DFT results

- monoclinic CoGe (space group C2/m, monoclinic), (001) plane strained biaxially by +1.5%: PET-MAD-S 1.6 (machine-learned potential) V/N 13.2 Å³/atom
- NaMgF3 (space group Cmcm), started as Cmcm: PBEsol+D3 V/N 11.0 Å³/atom; vs expt.: NaMgF3 (Pnma): volume 11.16 Å³/atom (75 K, diffraction)
- Ta2NbC3 (space group P-3m1, trigonal): PET-OMat-S (machine-learned potential) V/N 11.3 Å³/atom
- Ta2Ru2IrCo3 (space group C2/m, monoclinic): PBEsol V/N 13.2 Å³/atom